We ran revPBE on cubic Sr2OsGeO6 in Fm-3m, cubic and found that its density of states within about 0.2 eV of the Fermi energy is 0.391 states/eV per atom, its DOS spin polarization near E_F is -78.89 % and its largest on-site spin moment is 1.446 μ_B. We ran DFT-PBE on hexagonal LuGaO3 in P6_3/mmc, hexagonal (-2.4% biaxial strain in the (11-20) plane) and found that its cell parameter a is 3.419 Å, its lattice constant c is 11.44 Å, its crystallographic density D_x is 8.197 g cm⁻³, its average distance from each atom to its closest neighbor is 1.974 Å, its minimum first-shell coordination distance d_min of Lu is 2.196 Å and its maximum first-shell Lu–neighbour separation r_max is 2.230 Å. As measured, unstrained LuGaO3 (phase not stated) has a density of 8.8 g/cm³. We ran rev-vdW-DF2 on hexagonal WMoS4 in P-6m2, hexagonal (remark: without LO-TO splitting) and found that its highest Γ-point phonon frequency is 460 cm⁻¹. We ran SevenNet-l3i5+D3(BJ) (machine-learned potential) on rhombohedral magnesium diiodide in R-3m, rhombohedral (-2.4% biaxial strain in the (0001) plane) (remark: without LO-TO splitting) and found that its highest Γ-point phonon frequency is 240 cm⁻¹. We ran PET-MAD-S 1.6 (machine-learned potential) on rhombohedral BaHfGeCl in R3m, rhombohedral and found that its E_form is -0.96 eV atom⁻¹. When Pb2ZrTiO6 in P4mm is calculated with rSCAN, the calculated lowest direct bandgap is 3.266 eV. We ran optB86b-vdW on TiMoSe4 in P-6m2 (-0.75% uniaxial strain along [0001]) (remark: doubtful) and found that its density of states within about 0.2 eV of the Fermi energy is 0.236 states/eV per atom. When YGaAl2N4 in P-42m (-0.5% uniaxial strain along [001]) is calculated with DFT-PBEsol, the atomic volume is 12.4 Å³/atom. When tetragonal Fe2Ge3 in P-4c2, tetragonal is calculated with DFT-PBE (remark: doubtful: it includes the strain energy of another functional's geometry), the E_form is -0.11 eV atom⁻¹. When PbSc2ZrO6 in I-42m is calculated with rSCAN, the calculated lowest direct bandgap is 3.114 eV. When tetragonal Cs2ClBr in P4/mmm, tetragonal is calculated with DFT-PBE, the calculated bandgap energy is 4.44 eV. We ran hybrid DFT (HSE06) on tetragonal gallium(III) arsenide in I4mm, tetragonal (at 1.5 GPa) and found that its calculated bandgap energy is 0.00 eV. Measurements on GaAs (zincblende, F-43m) at ambient pressure find a band gap of 1.42 eV (300 K, spectroscopic ellipsometry).